[hybrid DFT (HSE06)] Ba3SiO (space group Imma, no. 74), neutral point defect V_{O}, cell size N_atoms = 30 (remark: doubtful): total spin magnetic moment of the cell = 0.500 μ_B, highest spin moment of any atom = 0.014 μ_B
[DFT (PBEsol)] Sc2Zr3Zn2(11-20) surface (space group R3m, no. 160), 9.5 Å thick (remark: doubtful: the average over energy may be far from the value at the Fermi level itself, and can even change the other way): electronic DOS in a window of about ±0.2 eV centered on the Fermi energy = 1.130 states/eV per atom
[PET-OMat-S (machine-learned potential)] Na5CuO2Te (space group P4/mmm, no. 123), neutral point defect V_{Na} (14-fold site), relative to the pure elements, supercell of 36 atoms: E_f = 1.82 eV
[hybrid DFT (HSE06)] Pt9CuZn2 (space group P4/mmm, no. 123), neutral point defect Cu_{Pt} (site 1 of 4), cell size N_atoms = 48: electronic DOS in a window of about ±0.4 eV centered on the Fermi energy = 0.602 states/eV per atom
[DFT (r2SCAN)] Pb4SnSe2Te3 (space group C2/m, no. 12), point defect I_{Te} (site 2 of 2), 1 out of 9: substitution energy = 0.11 eV
[r²SCAN-L] Pd3In (space group Pm-3m, no. 221), point defect Ag_{In}, 1 out of 8: electronic DOS in a window of about ±0.4 eV centered on the Fermi energy = 0.771 states/eV per atom
[hybrid DFT (HSE06)] YNiO3 (space group Pnma), (100) surface, 8.2 Å film: VBM depth below vacuum = 6.68 eV
[DFT (r2SCAN)] Fe5Pt2Pd2Ni(110) surface (space group P4mm, no. 99), 5.6 Å thick: surface energy σ = 2.12 J/m²
[DFT (PBEsol)] La2TaN3O(100) surface (space group Immm, no. 71), 7.9 Å thick: surface energy σ = 1.16 J/m²
[DFT (PBEsol)] ordered K1.5Na0.5ZnSn (space group Pm, no. 6), neutral point defect V_{Na}, cell size N_atoms = 32: computed energy separation between the highest filled and lowest empty states = 0.000 eV, computed largest energy gap near the Fermi level = 0.253 eV
[MS-B86bl] Au2SnSb(11-20) surface (space group R3m, no. 160), 10.3 Å thick (remark: doubtful): electronic DOS in a window of about ±0.2 eV centered on the Fermi energy = 0.380 states/eV per atom
[HLE17] Sc4AuSe3(110) surface (space group P2/c, no. 13), 9.8 Å thick: electronic DOS in a window of about ±0.2 eV centered on the Fermi energy = 0.839 states/eV per atom
[DFT (r2SCAN)] ordered Ba0.5Sr0.25Ca0.25(110) surface (space group P4mm, no. 99), 6.8 Å thick: surface energy σ = 0.36 J/m²
[hybrid DFT (HSE06)] MgYPt2Si2(11-20) surface (space group P-3m1, no. 164), 8.4 Å thick: computed bandgap energy = 0.00 eV
[SOGGA] Sc2Se (space group P63/mmc): electronic DOS in a window of about ±0.2 eV centered on the Fermi energy = 1.764 states/eV per atom
[WC] Mn4CuS8 (space group F-43m), (001) surface, 4.6 Å film (remark: not the ground state): net spin moment = 1.00 μB/atom
[HSE12s] Cu2SiS3(010) surface (space group Fdd2, no. 43), 16.5 Å thick: computed bandgap energy = 2.15 eV; vs experiment: bulk Cu2SiS3 (Cc): band gap = 2.56 eV (powder)
[SOGGA] Y2ZnAl (space group P4/mmm, no. 123), neutral point defect Y_{Al}, relative to the pure elements, supercell of 32 atoms (remark: doubtful: it includes the strain energy of another functional's geometry): E_f = 1.76 eV
[hybrid DFT (HSE06)] RhCo3Sb12 (space group R-3, no. 148): computed largest energy gap near the Fermi level = 0.571 eV, computed energy separation between the highest filled and lowest empty states = 0.571 eV
[r²SCAN+SOC] Zr3S2Se3Te, neutral Zr vacancy (next to 1 S, 4 Se and 1 Te) in a sheet, 27-atom cell, from the pure elements (remark: doubtful: it includes the strain energy of another functional's geometry): E_f = 5.68 eV
[BLYP] PdCo2NiGe2 (space group P3m1, no. 156), point defect Pt_{Ni}, 1 out of 6 (remark: doubtful): total spin magnetic moment of the cell = 1.186 μ_B
[DFT (r2SCAN)] FeCo7Ni2 (space group P-1, no. 2), point defect Ru_{Co} (next to 9 Co, 1 Fe and 2 Ni), 1 out of 21: a-axis lattice constant = 4.316 Å, lattice constant b = 4.334 Å, unit-cell edge length c = 6.574 Å, doped-site bond distance d_avg, averaged over the 12 nearest neighbours = 2.538 Å, volume change per atom = 1.396 %
[PBEsol+DMFT] Sc2Fe2CSn2 (space group C2/m), (010) surface, 5.1 Å film: maximum long-time d-shell magnetic moment in the paramagnetic phase = 1.171 μ_B, maximum equal-time d-shell moment = 2.040 μ_B, ratio of the quasiparticle effective mass to the band mass = 2.520
[DFT (PBEsol)] Ba3La6Co2Cu (space group P-31m, no. 162): bulk modulus K = 21 GPa
[DFT (r2SCAN)] Mg5Zn2In (space group Fmmm, no. 69), point defect Cd_{In}, 1 out of 4 (remark: doubtful: the k-mesh, or the interpolation on it, may be too coarse): a-axis lattice constant = 9.919 Å, lattice constant b = 10.18 Å
[SevenNet-l3i5 (machine-learned potential)] TaW2MoP4 (space group P-6m2, no. 187): bulk modulus K = 235 GPa
[SevenNet-0 (machine-learned potential)] ordered In0.5Ga0.5BAs2 (space group P1, no. 1): bulk modulus K = 75 GPa
[DFT (r2SCAN)] CuGa2AsTe2, thin (100)-oriented layer, slab thickness of about 10 Å, surface indexed in the ordered cell: electron affinity χ = 4.02 eV
[HLE17] InSbSe3 (space group Pnma), (100) surface, 10.1 Å film: VBM depth below vacuum = 7.15 eV
[DFT (LDA)] Ga4P3As (space group R3m): computed largest energy gap near the Fermi level = 1.167 eV, computed energy separation between the highest filled and lowest empty states = 1.167 eV; vs experiment: GaP0.75As0.25 (alloy, F-43m): band gap = 2.12 eV (300 K, indirect, single-crystal epitaxial film, optical measurement)
[DFT (PBEsol)] Zr2AuAg (space group P4/mmm), (110) surface, 8.6 Å film: work function = 3.81 eV
[DFT (PBEsol)] Nb5Ru6Pt(001) surface (space group Immm, no. 71), 6.3 Å thick: computed bandgap energy = 0.00 eV